According to GGA-PBEsol, Pd2Cd5Au (Cmmm) has a volume of 17.6 Å³ per atom.
According to BEEF-vdW, Y3Ru2In (P4/mmm) (-1% biaxial strain in the (110) plane) has a volume of 22.1 Å³ per atom.
According to GGA-PBEsol, AgCoNi2 (R-3m, no. 166) has a volume of 12.1 Å³ per atom.
According to SG4, CaLa2Pt8Sr (C2/m, no. 12) has a volume of 22.1 Å³ per atom.
According to r2SCAN+D3(BJ), HfSe2Te2Ti (P3m1, no. 156) has a volume of 26.3 Å³ per atom.
According to HSE06, FKO2Se (P21/m, no. 11) has a volume of 19.4 Å³ per atom.
According to MACE-MPA-0 (machine-learned potential), Ba3O7Sn2 (Cmmm, no. 65) has a volume of 16.7 Å³ per atom.
According to GGA-PBEsol, Ni3Sc5 (P4/mmm, no. 123) has a volume of 17.7 Å³ per atom.
Experiment gives unstrained HgTe (F-43m) a volume of 33.50 Å³/atom (diffraction). At the r²SCAN level, HgTe (F-43m, no. 216) (+1.2% biaxial strain in the (001) plane) shows a volume of 35.8 Å³ per atom.
At the HSE06 level, BiFe2NaO6 (R3, no. 146) shows a volume of 10.9 Å³ per atom.
As measured, Ta3S2 (Aem2) has a volume of 18.05 Å³/atom (diffraction). At the rVV10 level, Ta3S2 (I4/mmm) shows a volume of 18.1 Å³ per atom.
According to r²SCAN, BeGeK2Te4 (I-4, no. 82) (+1% biaxial strain in the (001) plane) has a volume of 34.1 Å³ per atom.